Simulation summary

strontium silver oxide SrAgO₂ (C2/m); BEEF-vdW; cell volume per atom 16.3 Å^3/atom
silver copper silicide Ag₂CuSi (P4/mmm); PBEsol; cell volume per atom 14.9 Å^3/atom
ordered Cd₀.₇₅Zn₀.₂₅S (R3m); PBEsol; cell volume per atom 23.4 Å^3/atom
La-Y-Ga-Al compound LaYGaAl (Amm2); r²SCAN; cell volume per atom 27.0 Å^3/atom
Ca₄BiS₂I (I4/mmm); TPSSh; cell volume per atom 28.9 Å^3/atom
BaRh2Sn (R-3m), -1.5% uniaxial strain along [0001]; HSE06; cell volume per atom 24.4 Å^3/atom
vanadium tungsten boride VWB₄ (Immm); HSE06; cell volume per atom 8.2 Å^3/atom
LiBrF₄ (I4̄); r²SCAN; cell volume per atom 15.1 Å^3/atom
SbAuNiSn (P3m1); WC; cell volume per atom 19.7 Å^3/atom
Nb-Mo compound Nb₅Mo₃ (Pmm2); r²SCAN; cell volume per atom 17.0 Å^3/atom
Ba2PdO4 (Cmmm); PBEsol; cell volume per atom 19.0 Å^3/atom
sodium gold cobalt oxide Na₂AuCoO₄ (Cm), biaxially strained by -0.75% in the (100) plane; CHGNet 0.3.0+D3(BJ) (machine-learned potential) (remark: doubtful: it relaxed to a cell whose proportions differ from the given one's by over 8%); cell volume per atom 13.2 Å^3/atom
GaAl2P3 (I-4m2), at 1 GPa; GFN1-xTB (tight binding); cell volume per atom 21.4 Å^3/atom
ZnTe (F-43m); SOGGA; cell volume per atom 27.6 Å^3/atom [lab value: volume = 28.22 Å³/atom (diffraction)]
Ba₃Bi₂O₅Se (P4/mmm); SevenNet-0 (machine-learned potential); cell volume per atom 21.7 Å^3/atom
Hf-Ga compound HfGa₇ (Fm3̄m); HSE06; cell volume per atom 17.8 Å^3/atom